Calculated properties

formula; space group; system; lab value; functional; V/N [Å3/atom]
MgSiAs2O8; Amm2; +1% axial strain in the [010] direction; -; DFT (r2SCAN); 11.2
Ta4C5; I4/m; biaxially strained by +2% in the (001) plane; -; SevenNet-l3i5 (machine-learned potential); 12.6
Na2TaNbO6; R3; biaxially strained by -1% in the (0001) plane; -; DFT (PBE); 13.1
Al2NP; P3m1; biaxially strained by +1.2% in the (10-10) plane; -; PET-MAD-S 1.6 (machine-learned potential); 15.1
Hf5ZrN6; P-6m2; biaxially strained by -1.2% in the (11-20) plane; -; MACE-MPA-0 (machine-learned potential); 11.6
ZrNb7N8; Pmmm; -; -; vdW-DF-C09; 10.8
rhombohedral Sb; R-3m; +1% biaxial strain in the (0001) plane; unstrained Sb (R-3m): volume = 29.96 Å³/atom (4 K, diffraction); SevenNet-0 (machine-learned potential); 32.4
InAlO3; Pm-3m; -; -; SevenNet-0 (machine-learned potential); 10.3
rock-salt sodium hydride; -; -; volume = 14.53 Å³/atom (diffraction); DFT (PBE); 14.2
Pt4TiSi3; Pm; biaxially strained by -2.4% in the (010) plane; -; MACE-MPA-0 (machine-learned potential); 15.6
CoCuGeSi; Pm; -1.6% axial strain in the [010] direction; -; MACE-MPA-0 (machine-learned potential); 13.2
CuSn; Pm-3m; -; CuSn (P63/mmc): volume = 19.33 Å³/atom (diffraction); PET-OMAD-S (machine-learned potential); 17.9